Simulation summary

crystal & symmetry & case & method & remark & result & experimental value \\
\hline
BaLaPd$_{6}$ & P4/mmm & - & r²SCAN & - & incompressibility 95 GPa & - \\
ordered Sn$_{0.125}$Ge$_{0.875}$ & P$\bar{4}$3m & (100) face & r²SCAN & - & surface energy 1.0 J/m^2 & - \\
TiS$_{2}$ & Pnma & - & r2SCAN+rVV10 & - & ΔH$_{f}$ -1.5 eV per atom & TiS2 (P-3m1): formation enthalpy = -426.9 kJ/mol (powder, combustion calorimetry) \\
NaLaS$_{2}$ & R$\bar{3}$m & - & r²SCAN & - & average volume per atom 26 Å3/atom & - \\
fergusonite LuNbO$_{4}$ & C2/c & - & DD-RSH-CAM with spin-orbit coupling & - & theoretical DD-RSH-CAM minimum direct gap minus fundamental gap 0.11 eV & - \\
Ti$_{2}$MoHg & Fm$\bar{3}$m & - & r2SCAN+rVV10 & - & average volume per atom 17 Å3/atom & - \\
cubic perovskite PbZrO$_{3}$ & - & - & HSE06 & - & average volume per atom 14 Å3/atom & PbZrO3 (Pbam): volume = 14.25 Å³/atom (300 K, diffraction) \\
ZrMoO$_{5}$ & C2/c & - & r²SCAN & - & net spin moment 0.0 Bohr magnetons per atom & - \\
MgRhSb & F-43m & (100) surface & r2SCAN+rVV10 & - & work function 4.0 eV & - \\
Ca$_{2}$AgSi$_{2}$ & C2/m & - & PBEsol & - & ΔH$_{f}$ -0.5 eV per atom & - \\
Ca$_{7}$Mn$_{16}$ZnAs$_{16}$ & P3m1 & - & r²SCAN & - & average volume per atom 21 Å3/atom & - \\
Dy$_{2}$O$_{3}$ & P$\bar{3}$m1 & - & GW (G₀W₀@r2SCAN) & 4f levels left out & theoretical band gap 6.4 eV & Dy2O3 (Ia-3): band gap = 4.8 eV \\
Hf$_{3}$GeO$_{8}$ & P$\bar{4}$3m & (210) face & r²SCAN & - & surface energy 2.1 J/m^2 & - \\
Mn$_{2}$GeO$_{6}$ & Pbcn & - & HSE06 & - & theoretical minimum direct band gap 3.03 eV & - \\
Cs$_{4}$Zr$_{5}$O$_{12}$ & R$\bar{3}$m & - & r2SCAN+rVV10 & - & net spin moment 0.0 Bohr magnetons per atom & - \\
InCrNbO$_{7}$ & P$\bar{3}$ & (0001) face & band alignment in G0W0 (on r2SCAN's bands) & - & G0W0 ionization potential 9.84 eV; depth of the G0W0 conduction band minimum below the vacuum level at the most stable surface 5.78 eV & - \\